Computed values

We ran PBEsol on FeNiSi (space group P6₃/mmc) and found that its elastic constant C13 is 101.5 GPa, its elastic constant C33 is 397.3 GPa, its elastic constant C44 is 59.43 GPa, its largest spin moment on one atom is 1.577 μB, its Poisson's ratio (Hill average) is 0.362 and its longitudinal speed of sound in a polycrystal is 6.290 km/s.
We ran MS2 on cubic perovskite SrSiO₃ and found that its formation energy is -2.75 eV/atom. Measurements on SrSiO3 (C2/c) find a formation enthalpy of -1633.9 kJ/mol (298 K).
When Ti₄AlN₃ MAX phase (+5.4% shear strain between [1-100] and [11-20]) is calculated with PBEsol, the energy relative to the unstrained cell is 15.45 meV/atom and the shear stress is 8.438 GPa.
When Sc2HfZr2Co2 (space group P1) is calculated with r2SCAN, the volume is 19.4 Å³/atom.
When Ir2CoPdSi2 (space group P3m1) (-2% biaxial strain in the (0001) plane) is calculated with PBEsol+DMFT, the largest lasting moment of a d shell in the paramagnet is 1.199 μB, the largest instantaneous moment of a d shell is 1.677 μB and the mass enhancement of the quasiparticles is 2.320.
When FeNiCl₆ (space group P-31m) is calculated with r²SCAN+rVV10, the formation energy is -0.90 eV/atom.
We ran CHGNet 0.3.0 (machine-learned potential) on Sr₂YVO₆ (space group P2₁/c) (at 8 GPa) and found that its volume is 12.9 Å³/atom.
When 6H-ZnS (+2% biaxial strain in the (10-10) plane) is calculated with GLLB-SC, the calculated smallest direct gap is 3.268 eV. As measured, unstrained ZnS (6H, P63mc) has a band gap of 3.84 eV.
When NaRuO3 (space group R-3c) is calculated with TPSS (remark: not the ground state), the calculated band gap is 0.00 eV.
We ran PBEsol on Mn3SeO8 (space group P2) (remark: not the ground state) and found that its volume is 9.6 Å³/atom.
When IrCu₄Ag₄ (space group I4/mmm) is calculated with SOGGA11, the density of states within about 0.2 eV of the Fermi level is 0.396 states/eV per atom.
When Hf₃AlP (space group Cmcm) is calculated with PET-OMat-S (machine-learned potential), the bulk modulus is 120 GPa.
We ran PBEsol on SrFe₂O₄ (space group Imma) and found that its formation energy is -1.58 eV/atom.
When As (space group Imma) is calculated with rev-vdW-DF2, the volume is 21.7 Å³/atom. Experimentally, As (R-3m) has a volume of 21.33 Å³/atom (78 K, diffraction).
When FeC₄O₄ (space group Ibam) is calculated with r²SCAN+rVV10, the formation energy is -0.65 eV/atom. In experiments on Fe3(CO)12 (P21/c), the formation enthalpy is -1849 kJ/mol (298 K, high-temperature microcalorimetry).
We ran HSE06 on monoclinic WO₃ (space group P2₁/c) (+1% biaxial strain in the (010) plane) and found that its mean electron effective mass is 0.39 m_e. As measured, unstrained WO3 (P21/c) has an electron mass of 0.9 m_e (298 K, approximate value).